First-principles data

[DFT (LDA)] Ni6Pt7Co in No. 12, +0.5% uniaxial strain along [001]: mean atomic volume = 12.6 Å3/atom
[DFT (PBE)] GaAlCu2Co2As2 in No. 6, +2.4% biaxial strain in the (100) plane: longest Ga bond length in the first coordination shell = 2.889 Å, (100) out-of-plane strain = -2.936 %
[rev-vdW-DF2] SnPSe3 in C2/m, on the lattice of SnPS3: mean NN distance = 2.353 Å, mean first-shell distance ⟨R⟩ for the Se site = 2.214 Å
[EAM (force field)] Pd3Co5Fe2 in No. 156: elastic stiffness constant C44 = 51.54 GPa, Voigt-Reuss-Hill Poisson ratio ν_VRH = 0.355, polycrystalline longitudinal sound velocity = 5.011 km s⁻¹, transverse sound velocity vt of the polycrystalline aggregate = 2.374 km s⁻¹, Debye temperature from elastic wave velocities = 342.6 K
[PET-OMat-S (machine-learned potential)] sodium metaniobate (NaNbO3) in No. 38: mean atomic volume = 13.1 Å3/atom [experimental value: NaNbO3 (Pbcm): volume 11.89 Å³/atom (diffraction)]
[GW (G0W0 from PBE)] NaKCl2 in No. 164, +1.5% biaxial strain in the (0001) plane, other dimensions held: calculated lowest direct band-gap energy E_dir = 7.751 eV
[DFT (PBEsol)] Pt3Zn3Ge2 in R3m: enthalpy of formation = -0.22 eV/atom
[DFT (r2SCAN)] alpha-GeTe in R3m, -0.8% biaxial strain in the (11-20) plane: E_strain = 1.104 meV atom⁻¹, average in-plane normal stress (+ tensile, − compressive) = -0.651 GPa
[DFT (PBE)] Ga3InAs2Sb2 in No. 6, -3% biaxial strain in the (001) plane: E_strain = 17.49 meV atom⁻¹, average in-plane normal stress (+ tensile, − compressive) = -3.302 GPa
[rigid-ion Morse (force field)] cubic barium metatitanate, at 4 GPa, started as I4/mcm: Hill shear modulus = 95.12 GPa, Young's modulus (Voigt–Reuss–Hill average) = 242.9 GPa, elastic stiffness constant C11 = 255.5 GPa, elastic stiffness constant C12 = 144.4 GPa, elastic stiffness constant C44 = 136.4 GPa, enthalpy with the Pm-3m phase taken as zero = 0.00 meV atom⁻¹ [experimental value: BaTiO3 (cubic, Pm-3m) at ambient pressure: Young's modulus 120 GPa (ceramic, above Tc), C11 214 GPa, C12 140 GPa, C44 108 GPa (single crystal, paraelectric phase); BaTiO3 (tetragonal, P4mm) at ambient pressure: shear modulus 67 GPa (293 K, polycrystal average from single-crystal data)]
[PET-OMat-S (machine-learned potential)] VTa2C2 in No. 166: mean atomic volume = 12.0 Å3/atom
[DFT (PBE)] ScInN2 in C2/m, +2.25% shear strain between [100] and [010]: calculated lowest direct band-gap energy E_dir = 1.420 eV
[DFT (r2SCAN)] ZnCd3O4 in P-43m, +1.5% uniaxial strain along [001]: D_calc = 6.366 g cm⁻³, mean NN distance = 2.068 Å, minimum distance from Cd to its nearest neighbors = 2.204 Å, longest Cd bond length in the first coordination shell = 2.205 Å, strain averaged over the two transverse directions = -0.705 %
[PBE+D3] SnIn2Ag4Sb in No. 25: min. optical phonon freq. at Γ (imag. as negative) = 25.20 cm^-1
[PET-MAD-S 1.6+D3(BJ) (machine-learned potential)] As4S4TeSe in Imm2, -3% uniaxial strain along [100]: mean atomic volume = 27.2 Å3/atom
[DFT (PBEsol)] InPS4 in No. 82, +3% uniaxial strain along [001], other dimensions held: calculated VBM–CBM gap = 2.28 eV [experimental value: unstrained InPS4 (I-4): band gap 3.44 eV]
[GLLB-SC] MoWTe4 in No. 164, +1.6% biaxial strain in the (0001) plane, other dimensions held (remark: doubtful): hole effective mass (harmonic mean over directions) = 0.524 m_0
[DFT (r2SCAN)] Ga2MnLa in No. 123: density of states N(E) averaged over approximately EF ± 0.2 eV = 0.454 states/eV per atom, average Fermi velocity = 4.466 10⁵ m/s, spin polarisation of the electronic states near the Fermi level = -20.13 %, largest local spin magnetic moment μ_spin = 3.726 Bohr magnetons
[GFN1-xTB (tight binding)] SiSn in Pmma: mean atomic volume = 26.9 Å3/atom
[DFT (PBE)] trigonal rubidium hexafluorogermanate: electron effective mass = 0.65 m_0
[DFT (PBEsol)] Nd2AlGaO6 in R-3: net spin moment = 0.60 Bohr magnetons per atom
[MACE-MPA-0 (machine-learned potential)] PbSnCl4 in R-3m: mean atomic volume = 28.8 Å3/atom
[PET-MAD-S 1.6 (machine-learned potential)] SnGeO4 in Cmmm, +4.5% uniaxial strain along [100], other dimensions held: E_strain = 27.06 meV atom⁻¹, uniaxial stress (tension positive) = 16.89 GPa
[GFN1-xTB (tight binding)] Si2GeSn in No. 160, -1% uniaxial strain along [11-20]: mean atomic volume = 24.5 Å3/atom
[DFT (PBE)] AgYO2 in No. 194, +2.4% biaxial strain in the (0001) plane: E_strain = 9.956 meV atom⁻¹, average in-plane normal stress (+ tensile, − compressive) = 4.003 GPa
[DFT (PBE)] Zn2MgO3 in No. 9: energy relative to the ordered Imm2 structure = 0.026 meV atom⁻¹
[PBE+D3] rock-salt LaP in Fm-3m, on the lattice of LaSe: calculated VBM–CBM gap = 0.00 eV
[DFT (PBE)] gallium monotelluride (GaTe), ultrathin sheet, +3% uniaxial strain in its plane, at right angles to a shortest lattice vector: mean NN distance = 2.592 Å, geometric thickness (center to center of the outermost atoms) = 4.976 Å, minimum distance from Ga to its nearest neighbors = 2.473 Å, longest Ga bond length in the first coordination shell = 2.738 Å, in-plane transverse strain = -0.563 %
[DFT (PBEsol)] In2GeS in No. 160 (remark: doubtful: it includes the strain energy of another functional's geometry): enthalpy of formation = -0.13 eV/atom
[DFT (PBE)] ScAlO3 in Cm: electron effective mass = 0.68 m_0
[DFT (PBEsol)] TiMg in Pm-3m: elastic stiffness constant C44 = 78.71 GPa, Voigt-Reuss-Hill Poisson ratio ν_VRH = 0.303
[DFT (PBEsol)] hcp elemental magnesium, -2.4% biaxial strain in the (11-20) plane: length of lattice vector a = 3.133 Å, c-axis length = 5.029 Å, D_calc = 1.851 g cm⁻³, mean NN distance = 3.104 Å, minimum distance from Mg to its nearest neighbors = 3.104 Å, longest Mg bond length in the first coordination shell = 3.231 Å [experimental value: unstrained Mg (P63/mmc): density 1.738 g/cm³ (at STP); unstrained Mg (cph, P63/mmc): a = 3.21, c = 5.21 Å]